Simulation summary

## orthorhombic Rb2PdSe2 (Immm)
r2SCANh results
theoretical energy gap: 1.76 eV

## Cr2Ta2C3 (C2/m), +2% biaxial strain in the (010) plane
r²SCAN results
remark: without LO-TO splitting
highest-frequency Γ mode without LO–TO splitting: 709 cm⁻¹

## Zr3Mo3C4 (C2)
GGA-PBEsol results
enthalpy of formation: -0.43 eV/atom

## orthorhombic TaPt5 (Cmmm), at 2 GPa
PET-MAD-S 1.6 (machine-learned potential) results
minimum optical phonon frequency ω_min at the Γ point (imaginary modes negative): 89.02 cm⁻¹

## tetragonal Ga5PAs4 (I-4m2), on the lattice of In5PAs4
r2SCANh results
remark: doubtful: the k-mesh, or the interpolation on it, may be too coarse
theoretical direct band gap: 0.221 eV
measured: unstrained Ga5PAs4 (alloy, F-43m): band gap = 1.62 eV (300 K)

## tetragonal In4P2AsSb (P-4m2)
PET-OMAD-S (machine-learned potential) results
volume: 28.2 Å^3/atom

## Mo3WO12 (Cm), at 4 GPa
TASK results
theoretical energy gap: 1.75 eV

## tetragonal ZrVRu2 (P4/mmm)
r²SCAN results
lattice parameter a: 4.432 angstrom
unit cell dimension c: 3.144 angstrom
density: 9.257 g/cm^3
average nearest-neighbour interatomic distance: 2.717 angstrom

## trigonal InGa4BAs6 (P3m1)
PET-MAD-S 1.6+D3(BJ) (machine-learned potential) results
elastic stiffness constant C44: 37.03 GPa
VRH Poisson's ratio: 0.255
empirically predicted hardness H_V: 6.250 GPa
polycrystalline longitudinal elastic wave velocity v_l: 4.816 km/s
speed of sound (shear waves, polycrystal): 2.762 km/s
Debye temperature (elastic): 327.1 K

## orthorhombic Ti3WN2 (Imma)
optB88-vdW results
enthalpy of formation: -1.15 eV/atom

## trigonal CaAu2AgZn2 (P-3m1)
MACE-MPA-0 (machine-learned potential) results
remark: without LO-TO splitting
highest-frequency Γ mode without LO–TO splitting: 155 cm⁻¹

## tetragonal Pt2CuIn (I4/mmm)
PET-OMAD-S (machine-learned potential) results
minimum optical phonon frequency ω_min at the Γ point (imaginary modes negative): 94.09 cm⁻¹

## cubic LiBC4N4 (P-43m)
GGA-PBEsol results
theoretical energy gap: 6.35 eV

## K2HgSe (Fm-3m)
vdW-DF2 results
volume: 33.6 Å^3/atom

## rhombohedral YAgOS (R-3m)
LDA results
theoretical direct band gap: 0.858 eV

## orthorhombic CoAsS (Pmn2_1)
PET-OMat-S (machine-learned potential) results
minimum optical phonon frequency ω_min at the Γ point (imaginary modes negative): 144.7 cm⁻¹

## monoclinic Ni2VPO7 (Cm)
GGA-PBEsol results
effective mass of electrons: 2.33 m_e

## orthorhombic Hf2TaSn (Cmcm)
rev-vdW-DF2 results
enthalpy of formation: -0.18 eV/atom

## tetragonal W3Mo5 (P4mm), on the lattice of Ta3Mo5
HSE results
remark: doubtful
D(E) averaged from about 0.2 eV below to about 0.2 eV above E_F: 0.406 states/eV per atom

## rhombohedral SrTiF6 (R-3m), -2.25% biaxial strain in the (0001) plane
r²SCAN results
remark: doubtful: two programs disagree under PBEsol
ε(0): 14.1

## trigonal BaRhO6I (P312)
GGA-PBEsol results
ε(0): 11.1

## monoclinic AgGaO2 (C2/m)
LDA results
volume: 11.7 Å^3/atom
measured: AgGaO2 (Pna21): volume = 13.59 Å³/atom (293 K, diffraction)

## tetragonal DySc4 (I4/mmm)
PBEsol+SOC results
D(E) averaged from about 0.2 eV below to about 0.2 eV above E_F: 2.407 states/eV per atom
maximum local spin moment: 4.570 μB
maximum absolute site-resolved orbital moment m_orb: 2.979 μB

## rhombohedral MnSiO3 (R-3), +1.6% biaxial strain in the (0001) plane
HISS results
theoretical energy gap: 6.43 eV